Calculations on fluorite-type AuIn2 with PW91+SOC yield an electronic density of states near the Fermi level (within about 0.2 eV) of 0.360 states/eV per atom and an average electron speed at the Fermi level of 10.94 10⁵ m/s. With DFT (PBE), we obtain for rhombohedral lanthanum gallate (+0.75% [0001] uniaxial strain) an average electron effective mass of 0.47 m₀. With PET-MAD-S 1.6 (machine-learned potential), we obtain for GeZrO4 (space group Cmmm) a volume of 11 Å^3/atom. In experiments on GeZrO4 (I41/a), the volume is 10.41 Å³/atom (diffraction). Calculations on Li2FeNi3O8 (space group R-3m) (+2.25% biaxial strain parallel to (0001)) with DFT-LDA yield a lattice strain perpendicular to the (0001) planes of -1.621 %. With MACE-MPA-0 (machine-learned potential), we obtain for MoCoAl2 (space group P4/mmm) a bulk modulus of 172 GPa. Calculations on Co2Cu (space group I4/mmm) with MACE-MPA-0 (machine-learned potential) yield a polycrystalline shear modulus in the Voigt-Reuss-Hill approximation of 80.90 GPa, a Young's modulus E in the Hill approximation of 209.0 GPa, an elastic stiffness constant C11 of 291.3 GPa, an elastic stiffness constant C12 of 79.35 GPa, an elastic stiffness constant C13 of 134.0 GPa and an elastic stiffness constant C33 of 227.4 GPa. With DFT-LDA, we obtain for ordered Sn1.5Ge0.5C (space group P3m1) an electronic density of states near the Fermi level (within about 0.4 eV) of 0.207 states/eV per atom. With hybrid DFT (HSE06), we obtain for cobalt aluminate spinel (+3.6% biaxial strain parallel to (001)) a net spin moment of 0.0 μB/atom. Calculations on Ga4SbP3As2 (space group Cm) with DFT (PBEsol) yield a D_calc of 4.706 g/cm^3, a mean distance to the closest neighbouring atom of 2.410 Å, a unit-cell parameter a of 12.75 Å, a b of 3.944 Å, a lattice parameter c of 10.34 Å and a conventional unit cell angle β of 119.1 deg. Calculations on Zn5Ga (space group P-6m2) with DFT (PBEsol) yield a theoretical electronic band gap of 0.0 eV. Calculations on cubic lanthanum aluminate (-3% [110] uniaxial strain) with DFT (PBE) yield a D_calc of 6.526 g/cm^3, a mean distance to the closest neighbouring atom of 2.036 Å, a shortest bond length from La to its first coordination sphere of 2.614 Å, a maximum first-shell La–neighbour separation r_max of 2.703 Å and an avg. transverse strain εT of 0.694 %. As measured, unstrained LaAlO3 (pseudocubic perovskite, R-3c) has a density of 6.51 g/cm³ (single crystal, 298 K). With SevenNet-l3i5 (machine-learned potential), we obtain for LuTiSi2O7 (space group C2/c) a ΔEf of -3.0 eV per atom. Calculations on Cd2LiGe (space group F-43m) with DFT (r2SCAN) yield a ΔEf of 0.0 eV per atom. With RPBE, we obtain for CoAg3 (space group P-6m2) an electronic density of states near the Fermi level (within about 0.2 eV) of 0.706 states/eV per atom, an average electron speed at the Fermi level of 4.563 10⁵ m/s, a spin polarization ratio near the Fermi energy of -59.08 % and a largest atomic spin magnetic moment of 1.871 Bohr magnetons. With DFT-LDA, we obtain for Ni2NH (space group P-4m2) a volume of 8 Å^3/atom. With GFN1-xTB (tight binding), we obtain for ordered Sn0.75Si0.25 (space group P-4m2) (-3% biaxial strain parallel to (100)) an energy relative to the unstrained structure of 13.20 meV/atom and an average in-plane normal stress (+ tensile, − compressive) of -2.146 GPa.